[rSCAN] w-BN (P63mc): theoretical electronic band gap = 5.77 eV; vs experiment: BN (P63/mmc): optical gap 5.96 eV (luminescence excitation)